First-principles data

rhombohedral Sc3BiS2Te4 [R3m] by r2SCAN+D3(BJ) → atomic volume 28.2 Å^3/atom
A15 AuTa3, +0.5% uniaxial strain along [001] by MACE-MPA-0 (machine-learned potential) → atomic volume 17.4 Å^3/atom [observed: unstrained AuTa3 (Pm-3n): volume 17.78 Å³/atom (diffraction)]
orthorhombic KNaRb2H4 [Cmmm] by r2SCAN+D3(BJ)-ATM+SOC → atomic volume 22.5 Å^3/atom
orthorhombic Al3NiRu2 [Cmmm] by SevenNet-l3i5 (machine-learned potential) → atomic volume 13.2 Å^3/atom
tetragonal RhLaP [I41md] by PET-OMat-S (machine-learned potential) → atomic volume 20.7 Å^3/atom
orthorhombic Ga2Ru [Fddd], -1% biaxial strain in the (100) plane by r2SCAN-L → atomic volume 14.0 Å^3/atom
tetragonal ZnHg2CdTe4 [P-4m2] by PBEsol → atomic volume 32.7 Å^3/atom
Ga3Al2AsSb4 [R3m], -1.6% uniaxial strain along [0001] by PET-MAD-S 1.6 (machine-learned potential) → atomic volume 27.7 Å^3/atom